Calculated properties

Calculations on fluorite-type LaH2 (Fm-3m) with PBEsol yield a volume per atom of 15 Å³/atom. Measurements on it find a volume of 15.00 Å³/atom (diffraction).
With PET-OMAD-S (machine-learned potential), we obtain for L12 Pt3Sc (Pm-3m) a volume per atom of 15 Å³/atom. As measured, Pt3Sc (Pm-3m) has a volume of 15.45 Å³/atom (diffraction).
Calculations on GaBAs2 (R3m) (-2.25% equibiaxial strain in (0001)) with PBEsol yield a volume per atom of 17 Å³/atom.
Calculations on Al (Fm-3m) (P = 10 GPa) with MACE-MPA-0 (machine-learned potential) yield a volume per atom of 15 Å³/atom. As measured, Al (Fm-3m) at ambient pressure has a volume of 16.60 Å³/atom (diffraction).